First-principles data

Crystal	Space group	Functional	Result	experimental value
KFeO2	Pbca	PBE0	Fe spin moment 3.72 μB	ordered moment 3.91 μB (for Fe, neutron powder diffraction)
L12 FePd3	Pm-3m	DFT-r2SCAN	Fe spin moment 3.57 μB; Pd spin moment 0.35 μB	ordered moment 2.73 μB (Cu3Au type, for Fe, 300 K, neutron diffraction and magnetization), ordered moment 0.51 μB (Cu3Au type, for Pd, ordered state)
antiperovskite Fe4N	-	revTPSS	Fe spin moment 3.01 μB	ordered moment 2.01 μB (E2_1 cubic, for Fe, 3c site)
CaFe4Sb12	Im-3	r2SCAN+D3	Fe spin moment 1.33 μB	-